Simulation summary

formula, symmetry, case, theory, remark, result, measured
orthorhombic Hf₂ZrGeO₈, #38, -, PBEsol, -, ρ 8.331 g/cm3; nearest-neighbor distance averaged over all atoms 1.967 Å; cell parameter a 3.574 Å; unit-cell edge length b 6.884 Å; cell length c 10.51 Å; ⟨d⟩ from the Ge site to its 4 NNs 1.911 Å, -
BaMnSO2, P4/mmm, -, LDA, -, ρ 6.051 g/cm3; nearest-neighbor distance averaged over all atoms 2.203 Å; cell parameter a 3.992 Å; cell length c 4.415 Å; ⟨d⟩ from the Ba site to its 12 NNs 2.925 Å, -
trigonal SnSi₂C₃, #156, -, rev-vdW-DF2, -, ρ 4.604 g/cm3; nearest-neighbor distance averaged over all atoms 1.885 Å; cell parameter a 2.871 Å; cell length c 10.66 Å; average distance from the Sn site to its first coordination shell 2.282 Å, -
cubic perovskite SrHfO₃, -, +1.6% uniaxial strain along [110], PBE, -, ρ 7.303 g/cm3; nearest-neighbor distance averaged over all atoms 2.239 Å; shortest bond length from O to its first coordination sphere 2.065 Å; d_max from O to its first coordination shell 2.080 Å; average transverse strain -0.412 %, unstrained SrHfO3 (perovskite): density = 7.74 g/cm³ (from unit-cell volume)
trigonal In₂GaAlP₄, #156, -, PBE, -, ρ 3.966 g/cm3; nearest-neighbor distance averaged over all atoms 2.449 Å; cell parameter a 4.040 Å; cell length c 13.34 Å; ⟨d⟩ from the P site to its 4 NNs 2.485 Å, -
trigonal Sb₄TeSe, #164, -, PBEsol, -, ρ 6.686 g/cm3; nearest-neighbor distance averaged over all atoms 2.933 Å; cell parameter a 4.166 Å; cell length c 22.92 Å; average distance from the Sb site to its first coordination shell 3.018 Å, -
trigonal TiSiC₂, #156, -, PBE, -, ρ 3.513 g/cm3; nearest-neighbor distance averaged over all atoms 1.947 Å; cell parameter a 3.200 Å; cell length c 10.66 Å; ⟨d⟩ from the Ti site to its 4 NNs 2.015 Å, -
cubic Mg₂TlZn, #216, -, r2SCAN, -, ρ 6.204 g/cm3; nearest-neighbor distance averaged over all atoms 3.025 Å; cell parameter a 6.985 Å; ⟨d⟩ from the Zn site to its 8 NNs 3.025 Å, -
orthorhombic Ca₂In₂O₅, #25, -, PBEsol, -, ρ 4.674 g/cm3; nearest-neighbor distance averaged over all atoms 2.075 Å; cell parameter a 3.621 Å; unit-cell edge length b 7.402 Å; cell length c 5.168 Å; closest interatomic contact involving indium 2.000 Å, -
tetragonal BNO₄, #82, -, PBEsol, -, ρ 3.050 g/cm3; nearest-neighbor distance averaged over all atoms 1.396 Å; cell parameter a 4.013 Å; cell length c 6.005 Å; ⟨d⟩ from the B site to its 4 NNs 1.478 Å, -
hexagonal CdS, #186, -, PBEsol, -, ρ 4.829 g/cm3; nearest-neighbor distance averaged over all atoms 2.527 Å; cell parameter a 4.128 Å; cell length c 20.20 Å; ⟨d⟩ from the Cd site to its 4 NNs 2.527 Å, "CdS (hexagonal, P63mc): density = 4.82 g/cm³ (298 K)"
tetragonal Al₂SbAs, #115, -, PBE, -, ρ 3.897 g/cm3; nearest-neighbor distance averaged over all atoms 2.558 Å; cell parameter a 4.226 Å; cell length c 5.980 Å; ⟨d⟩ from the Al site to its 4 NNs 2.590 Å, -
trigonal In₃AsSb₂, #156, -, PBE, -, ρ 5.365 g/cm3; nearest-neighbor distance averaged over all atoms 2.774 Å; cell parameter a 4.590 Å; cell length c 11.24 Å; ⟨d⟩ from the In site to its 4 NNs 2.812 Å, -
cubic Y₂RuAlO₆, #225, -, PBE, -, ρ 5.994 g/cm3; nearest-neighbor distance averaged over all atoms 2.028 Å; cell parameter a 7.636 Å; ⟨d⟩ from the Ru site to its 6 NNs 1.975 Å, -
BiSbTe3, R3m, R3m order with 33% unlike pairs, PBE+D3(BJ), -, ρ 7.287 g/cm3; nearest-neighbor distance averaged over all atoms 3.063 Å, -
orthorhombic Mo₃ReTe₈, #25, -, r²SCAN+rVV10, -, ρ 8.039 g/cm3; nearest-neighbor distance averaged over all atoms 2.704 Å; cell parameter a 3.497 Å; unit-cell edge length b 14.31 Å; cell length c 6.169 Å; ⟨d⟩ from the Te site to its 3 NNs 2.726 Å, -
orthorhombic SrNiO₂, #63, spins alternating (001) planes, PBEsol, -, ρ 5.418 g/cm3; nearest-neighbor distance averaged over all atoms 2.013 Å, -
A15 Nb₃Al, -, -0.5% uniaxial strain along [110], PBE, "doubtful: the cells may differ in a second way, such as a distortion that only some of them made, so their differences needn't come from the stated change", ρ 7.232 g/cm3; nearest-neighbor distance averaged over all atoms 2.668 Å; shortest bond length from Nb to its first coordination sphere 2.594 Å; d_max from Nb to its first coordination shell 3.241 Å; average transverse strain 0.376 %, unstrained Nb3Al (Pm-3n): density = 7.2 g/cm³
Nb3Rh, Pm-3n, +1.5% uniaxial strain along [110], PBE, -, ρ 9.179 g/cm3; nearest-neighbor distance averaged over all atoms 2.655 Å; shortest bond length from Nb to its first coordination sphere 2.574 Å; d_max from Nb to its first coordination shell 3.190 Å; average transverse strain -0.493 %, -
tetragonal SrCaHf₂O₆, #121, -, PBE, -, ρ 7.093 g/cm3; nearest-neighbor distance averaged over all atoms 2.179 Å; cell parameter a 5.722 Å; cell length c 8.303 Å; ⟨d⟩ from the Hf site to its 6 NNs 2.088 Å, -
trigonal MoSSe, #156, -, PBE+D3(BJ), -, ρ 6.199 g/cm3; nearest-neighbor distance averaged over all atoms 2.454 Å; cell parameter a 3.211 Å; cell length c 24.83 Å; ⟨d⟩ from the Mo site to its 6 NNs 2.464 Å, "MoSSe (P3m1): a = 3.25 Å (film, 1 layer, 13 K, STM height profile)"
orthorhombic Cs₂MnS₂, #72, -, PBEsol, -, ρ 4.033 g/cm3; nearest-neighbor distance averaged over all atoms 2.841 Å; cell parameter a 7.223 Å; unit-cell edge length b 13.73 Å; cell length c 6.391 Å; ⟨d⟩ from the Mn site to its 4 NNs 2.412 Å, "a = 7.589, b = 13.781, c = 6.414 Å (diffraction, on the paper's own axes)"
rhombohedral CdCN₂, #166, -, r2SCAN, -, ρ 4.755 g/cm3; nearest-neighbor distance averaged over all atoms 1.517 Å; cell parameter a 3.556 Å; cell length c 14.58 Å; ⟨d⟩ from the Cd site to its 6 NNs 2.378 Å, "a = 3.532, c = 14.555 Å (diffraction)"
MoMnP2, P-3m1, -, PBE, -, ρ 6.516 g/cm3; nearest-neighbor distance averaged over all atoms 2.358 Å; cell parameter a 3.230 Å; cell length c 6.004 Å; ⟨d⟩ from the Mo site to its 6 NNs 2.472 Å, -